Calculated properties

| Formula | Symmetry | System | Functional | Remark | Result | lab value |
|---|---|---|---|---|---|---|
| Sn3PO4F3 | R3 | - | revTPSS | doubtful | directionally averaged hole effective mass (harmonic mean) 4.192 m_0 | - |
| HfZrTi2O8 | P2 | +1.5% uniaxial strain along [010], other dimensions held | r2SCAN meta-GGA | - | directionally averaged hole effective mass (harmonic mean) 1.588 m_0 | - |
| hexagonal ZnS | - | +1.5% biaxial strain in the (10-10) plane, other dimensions held | PBEsol+D3 | - | directionally averaged hole effective mass (harmonic mean) 0.452 m_0; E_strain 4.854 meV atom⁻¹; average in-plane stress (tensile positive) 2.867 GPa | unstrained ZnS (P63mc): hole mass = 0.49 m_e (in the basal plane, top) |
| monoclinic palladium phosphide PdP2 | C2/c | +1% biaxial strain in the (001) plane | DFT-LDA | doubtful: the gap is so narrow that the bands may be inverted | directionally averaged hole effective mass (harmonic mean) 0.762 m_0 | - |
| InAl3P4 | R3m | +1.5% biaxial strain in the (10-10) plane, other dimensions held | GGA-PBE | - | directionally averaged hole effective mass (harmonic mean) 0.337 m_0; E_strain 5.509 meV atom⁻¹; average in-plane stress (tensile positive) 2.601 GPa | - |
| NiSnNb2O8 | C2/m | - | GGA-PBE | doubtful | directionally averaged hole effective mass (harmonic mean) 7.180 m_0 | - |
| Bi5SbSeTe8 | - | nanosheet, +2% biaxial strain in its plane | GGA-PBEsol | - | directionally averaged hole effective mass (harmonic mean) 0.625 m_0; E_strain 5.545 meV atom⁻¹; avg. in-plane σ_2D (tension > 0) 1.354 N/m | - |
| Sc2InGa2N5 | Immm | on the lattice of Sc2InAl2N5 | GGA-PBEsol | - | directionally averaged hole effective mass (harmonic mean) 0.471 m_0 | - |
| tetragonal Sn4Se3Te | P4mm | on the lattice of Pb4Se3Te | DFT-LDA | doubtful: the gap is so narrow that the bands may be inverted | directionally averaged hole effective mass (harmonic mean) 0.142 m_0 | - |
| monoclinic magnesium cadmium oxide Mg3CdO4 | Cm | at 6 GPa | DFT-LDA | - | directionally averaged hole effective mass (harmonic mean) 2.149 m_0 | - |
| monoclinic indium aluminum nitride In5Al3N8 | C2/m | -0.5% biaxial strain in the (010) plane | GGA-PBEsol | - | directionally averaged hole effective mass (harmonic mean) 0.680 m_0; E_strain 0.833 meV atom⁻¹; average in-plane stress (tensile positive) -2.225 GPa | - |
| Hg4Zn4S5Se3 | Cm | - | GGA-PBEsol | doubtful: the gap is so narrow that the bands may be inverted | directionally averaged hole effective mass (harmonic mean) 0.118 m_0 | - |